Simulation summary

Ti2FeAuCo2Al2 (space group P-4m2) | SevenNet-l3i5 (machine-learned potential) (remark: not the ground state; doubtful: it relaxed to a cell whose proportions differ from the given one's by over 8%) | atomic volume 13.3 Å3/atom
Ca1 Cl4 Ge1 (space group C2/m) | r²SCAN+rVV10 | m$_{e}$* 0.67 m₀
Au2 Bi2 O4 Se2 Zr1 (space group I4/mmm) | DFT-LDA | theoretical band-gap energy 0.25 eV
Ni1 Pd4 Ru4 (space group I4/mmm), +1% axial strain in the [001] direction | MACE-MPA-0 (machine-learned potential) | E(ε) − E(0) 0.859 meV/atom | uniaxial normal stress (compression negative) 1.924 GPa
C2 Se2 Sn1 Ti3 (space group P3m1) | WC | theoretical band-gap energy 0.00 eV
Ni4 Pd3 (space group I4/mmm) | r2SCAN meta-GGA | incompressibility 197 GPa
AuCl3 (space group P21/c), +1.5% biaxial strain in the (001) plane | revPBE0 | theoretical direct band gap 3.301 eV | optical transition energy (median) 7.950 eV
tantalum phosphide (space group I4$_{1}$md), +0.8% axial strain in the [110] direction | PET-OMAD-S (machine-learned potential) | E(ε) − E(0) 1.225 meV/atom | uniaxial normal stress (compression negative) 3.035 GPa
Al8 Co1 Ir1 Pt4 (space group C2/m) | r2SCAN meta-GGA | atomic volume 14.9 Å3/atom
Ge3Si2C (space group P3m1), -3% uniaxial strain along [0001] | r2SCAN meta-GGA | average transverse strain 0.529 %
O6 Te1 W1 (space group Cmmm), under biaxial strain of +0.8% in the (100) plane | r2SCAN meta-GGA | m$_{e}$* 0.37 m₀
Mn3 O6 W1 (space group R-3) | r2SCAN meta-GGA (remark: not the ground state) | atomic volume 11.9 Å3/atom; vs experiment: volume 11.96 Å³/atom (diffraction)